First-principles data

Compound & Symmetry & System & Theory & Cell volume per atom [Å^3/atom] & observed \\
\hline
MoSnTe4 & P2/m & - & rev-vdW-DF2 & 28.7 & - \\
EuGaAl3 & I-4m2 & +1% biaxial strain in the (001) plane & GGA-PBEsol & 20.5 & - \\
Ag2HfS6W & R3 & - & MACE-MPA-0 (machine-learned potential) & 20.1 & - \\
SbSeTh & P4/nmm & - & r²SCAN & 26.9 & - \\
GaAlO3 & P21 & - & GGA-PBE & 14.1 & - \\
δ-titanium mononitride & - & -1.5% uniaxial strain along [001] & r²SCAN & 9.4 & unstrained TiN (Fm-3m): volume = 9.49 Å³/atom (diffraction) \\
Se3MoO12 & P4mm & - & PET-MAD-S 1.6 (machine-learned potential) & 13.9 & - \\
S4SnZr & P-3m1 & - & PBE+D3(BJ) & 22.1 & - \\
Hf4LiNaO12Sc2 & Pm & - & GGA-PBEsol & 11.6 & - \\
Li2Se7SrTa2 & I4/mmm & - & PET-MAD-S 1.6 (machine-learned potential) & 22.9 & - \\
B2Rh6Sn5 & P-62m & -0.8% uniaxial strain along [11-20] & GGA-PBEsol & 15.9 & unstrained B2Rh6Sn5 (P-62m): volume = 15.92 Å³/atom (diffraction) \\
Pd (palladium) & I4/mmm & - & EAM (force field) & 15.1 & Pd (Fm-3m): volume = 14.75 Å³/atom (diffraction) \\
CoNiPt2Si4 & Pm & +1% biaxial strain in the (001) plane & GGA-PBEsol & 13.4 & - \\
Zn4TeSe3 & R3m & - & GGA-PBEsol & 23.7 & - \\
Bi3Sc2Tl & P-6m2 & - & PET-OMat-S (machine-learned potential) & 31.3 & - \\
rutile MnF2 & P42/mnm & - & LDA+U & 12.5 & volume = 13.11 Å³/atom (diffraction) \\